r2SCAN run on Nb6O (space group C2/m), (101) surface finished: workfunction = 3.56 eV
r2SCAN run on CoNiSi2 (space group R3, no. 146) finished: theoretical band gap = 0.00 eV
r2SCAN run on Li2Mo3S4 (space group P-1, no. 2) finished: ΔH_f = -1.04 eV per atom
r2SCAN run on CaGa2O4 (space group Fd-3m) finished: shear modulus = 42 GPa, modulus of elasticity = 116 GPa
the study of a defect (r2SCAN, against HSE06's band edges, with one trapped carrier's self-interaction removed) run on Al2PBr3 (space group I-42d), Si on P's site finished: ΔE_f of the defect at midgap under optimal growth conditions for its formation = 0.89 eV
r2SCAN run on Ba2Ca3Si2N6 (space group C2/m, no. 12) finished: high-frequency dielectric constant ε_∞ (r2SCAN) = 5.15
r2SCAN+D4 run on YbSbSe3 (space group P21/c, no. 14), (100) surface plane finished: specific surface energy = 0.24 J/m2
r2SCAN+rVV10 run on Eu4As2O (space group I4/mmm, no. 139) finished: magnetic moment = 4.00 μ_B/atom
PBEsol run on Zr3Pd2N2 (space group R-3m, no. 166), (0001) surface plane finished: workfunction = 4.19 eV
r2SCAN run on Bi2Cu4O5 (space group C2, no. 5) finished: bulk modulus = 46 GPa
r2SCAN run on Sr2ScRuO6 (space group P21/c, no. 14), element: O, face: (1 1 2) finished: energy to create one oxygen vacancy on a crystal facet = 2.92 eV
r2SCAN run on Hf3N4 (trihafnium tetranitride) (space group I4/mmm, no. 139) finished: mean atomic volume = 12.6 Å^3/atom [measured: Hf3N4 (I-43d): volume 10.75 Å³/atom (diffraction)]